{"formula": "TaRuBi", "sg": "F-43m", "xc": "r2SCAN+rVV10", "volume [Å³ per atom]": 20.4}
{"formula": "Na2AgSb", "sg": "Cmcm", "xc": "evGW0@r2SCAN", "calculated band gap [eV]": 0.96}
{"formula": "Hf3MoN4", "sg": "Pmm2", "xc": "DFT-PBEsol", "volume [Å³ per atom]": 11.0}
{"formula": "CaLaZn3In", "sg": "P3m1", "xc": "DFT-r2SCAN", "lowest optical phonon at the zone centre (negative if imaginary) [cm⁻¹]": 55.63}
{"formula": "Sr2PtCoSi2", "sg": "P-4m2", "xc": "DFT-PBEsol", "density of states within about 0.2 eV of the Fermi level [states/eV per atom]": 0.490, "shear modulus (Hill average) [GPa]": 30.10, "Young's modulus (Hill average) [GPa]": 70.68, "elastic constant C11 [GPa]": 112.9, "elastic constant C12 [GPa]": 30.38, "elastic constant C13 [GPa]": 21.18}
{"formula": "Na2AuCoO4", "sg": "Cm", "case": "+1.5% biaxial strain parallel to (100)", "xc": "DFT-HSE06", "longest distance from Na to its first shell of neighbours [Å]": 2.652, "strain normal to the (100) plane [%]": -0.193}
{"formula": "Rb2TeBr6", "sg": "I4/m", "xc": "vdW-DF3-opt1", "calculated band gap [eV]": 1.82, "measured": "Rb2TeBr6 (Fm-3m): optical gap 2.0 eV (300 K, diffuse reflectance)"}
{"formula": "KTO", "sg": "R-3", "xc": "DFT (LDA)", "volume [Å³ per atom]": 14.4, "measured": "KTaO3 (Pm-3m): volume 12.69 Å³/atom (298 K, diffraction)"}
{"formula": "PbB2HfS6", "sg": "R-3", "xc": "DFT (LDA)", "formation energy [eV per atom]": -0.78}
{"formula": "GaSiO3", "sg": "P-31m", "case": "+2.25% shear strain between [0001] and [11-20]", "xc": "r2SCAN+D4", "energy relative to the unstrained cell [meV/atom]": 0.769, "shear stress [GPa]": 0.965}
{"formula": "aluminum antimonide", "sg": "P42/mnm", "xc": "TASK", "calculated band gap [eV]": 1.79, "measured": "AlSb (phase not stated): band gap 1.6 eV (indirect, conduction minimum near X)"}
{"formula": "CsIrTe2", "sg": "R-3m", "xc": "DFT-r2SCAN", "remark": "without LO-TO splitting", "highest zone-center phonon frequency [cm⁻¹]": 173}
{"formula": "Ga2Al2AsBi3", "sg": "P3m1", "xc": "PET-OMat-S (machine-learned potential)", "remark": "without LO-TO splitting", "highest zone-center phonon frequency [cm⁻¹]": 286}
{"formula": "ordered ZnSe0.8Te0.2", "sg": "I-4m2", "case": "+2% biaxial strain parallel to (100)", "xc": "DFT-PBEsol", "volume [Å³ per atom]": 24.0}
{"formula": "KCdP", "sg": "P63/mmc", "xc": "B3LYP", "calculated smallest direct gap [eV]": 1.270}
{"formula": "HgO", "sg": "P3221", "case": "+2.4% uniaxial strain along [0001]", "xc": "HSE06+D3", "lattice constant a [Å]": 3.653, "lattice constant c [Å]": 9.065, "density [g/cm³]": 10.30, "mean transverse strain [%]": -0.537, "measured": "unstrained HgO (P3121): a = 3.577, c = 8.681 Å (diffraction); unstrained HgO (trigonal, P3121): density 11.14 g/cm³"}
{"formula": "zinc-blende Si0.5Ge0.5", "case": "under uniaxial strain of +3.6% in the [001] direction", "xc": "DFT (LDA)", "lowest optical phonon at the zone centre (negative if imaginary) [cm⁻¹]": 402.7}
{"formula": "Al7P2As5", "sg": "R3m", "xc": "DFT-PBEsol", "static dielectric constant": 11.2}
{"formula": "Zr2GaN", "sg": "R-3m", "xc": "DFT-PBEsol", "density of states within about 0.2 eV of the Fermi level [states/eV per atom]": 0.386, "mean Fermi velocity [10⁵ m/s]": 4.510, "shear modulus (Hill average) [GPa]": 83.70, "Young's modulus (Hill average) [GPa]": 212.6, "elastic constant C11 [GPa]": 284.2, "elastic constant C12 [GPa]": 75.39}
{"formula": "La3YS6", "sg": "P3m1", "xc": "DFT-PBEsol", "remark": "without LO-TO splitting", "highest zone-center phonon frequency [cm⁻¹]": 294}
{"formula": "RbKHgTe", "sg": "F-43m", "xc": "AM05", "bulk modulus [GPa]": 18}
{"formula": "NiAs-type MgSe", "sg": "P63/mmc", "xc": "DFT-r2SCAN", "lattice constant a [Å]": 3.846, "lattice constant c [Å]": 6.416, "density [g/cm³]": 4.173, "mean distance to the nearest neighbour [Å]": 2.739, "measured": "MgSe (cubic): density 4.2 g/cm³"}
{"formula": "Ni2Ga2Sn", "sg": "P-3m1", "case": "-1.5% biaxial strain parallel to (0001)", "xc": "HSE03", "calculated band gap [eV]": 0.00}
{"formula": "CaMn2As2", "sg": "P-3m1", "xc": "MS2", "remark": "not the ground state", "net magnetic moment [μB per atom]": 1.92}